Calculated properties

Within DFT-r2SCAN, Rh2Sc6Sn (No. 71) is found to have a formation energy from the elements of -0.69 eV/atom.
BaCaF7Mo (No. 14) was studied in r2SCAN+U, where its formation energy from the elements equals -3.65 eV/atom.
HfTaRe (P4/nmm) was studied in DFT-r2SCAN, where its formation energy from the elements equals -0.32 eV/atom.
CeN2Sr (No. 166) was studied in r2SCAN+rVV10, where its formation energy from the elements equals -1.46 eV/atom.
Within DFT-r2SCAN, ReTi35 (No. 187) is found to have a formation energy from the elements of 0.03 eV/atom.
InIr4Sc3 (No. 166) was studied in DFT-r2SCAN, where its formation energy from the elements equals -0.93 eV/atom.
O8Te3Zn2 (No. 15) was studied in DFT-r2SCAN, where its formation energy from the elements equals -1.28 eV/atom. In the lab, it shows a formation enthalpy of -1722 kJ/mol (powder, 298.15 K, acid-solution calorimetry in 5 N HCl).
As7C8SnTa16 (No. 187) was studied in DFT-r2SCAN, where its formation energy from the elements equals -0.61 eV/atom.